First-principles data

trigonal MgAgCl3 (magnesium silver chloride) (P-31m) by r2SCAN-L -> mean atomic volume 22.8 A^3/atom
trigonal SnPbSi (tin lead silicide) (P3m1), on the lattice of SnGeSi by hybrid DFT (HSE06) (remark: without LO-TO splitting) -> highest-frequency Γ mode without LO–TO splitting 532 1/cm
CdIr2Sn2 (P-3m1), +1% biaxial strain in the (0001) plane by CHGNet 0.3.0 (machine-learned potential) -> ΔE vs. the undeformed cell 1.369 meV per atom, avg. in-plane stress (+ = tension) 0.980 GPa
hexagonal Mg-Co-Al compound Mg2CoAl3 (P63/mmc) by PET-OMat-S (machine-learned potential) -> lowest optical phonon frequency at Γ (imaginary shown as negative) 121.2 1/cm
tetragonal InGaN2 (indium gallium nitride) (I-42d) by hybrid DFT (HSE06) -> calculated band-gap energy 1.50 eV [experiment: In0.5Ga0.5N (alloy, wurtzite, P63mc): band gap 1.75 eV (film, 295 K, optical absorption)]
tetragonal BaIr2As2 (barium iridium arsenide) (I4/mmm) by DFT (PBEsol) -> C33 108.3 GPa, C44 28.59 GPa, ħω_p (directional average) 4.155 eV, intraband plasma frequency ωp (E ∥ ab) 4.008 eV, intraband plasma frequency ωp (E ∥ c) 4.434 eV, ⟨ρλ⟩ (orientational average) 14.79 10⁻¹⁶ Ω m²
wurtz-kesterite ZnAg2SiS4, -1.5% biaxial strain in the (010) plane by DFT (PBEsol) -> mean atomic volume 19.9 A^3/atom
orthorhombic YNiB2 (yttrium nickel boride) (Amm2), +0.75% uniaxial strain along [100] by CHGNet 0.3.0 (machine-learned potential) -> lowest optical phonon frequency at Γ (imaginary shown as negative) 103.2 1/cm
SiCl4 (I-42m) by r2SCAN+D3(BJ) -> formation enthalpy -1.49 eV/atom
trigonal Na3BrF2 (P-3m1) by HSE06+BSE -> index of refraction at 589 nm (excitons included) 1.684
cubic Ba3SnO (barium tin oxide) (Pm-3m), on the lattice of Sr3SnO by r2SCAN+rVV10 -> D(E) averaged from about 0.2 eV below to about 0.2 eV above EF 0.113 states/eV per atom
Hf5Ta3V4 (I4mm) by optB88-vdW (remark: doubtful: it includes the strain energy of another functional's geometry) -> formation enthalpy 0.07 eV/atom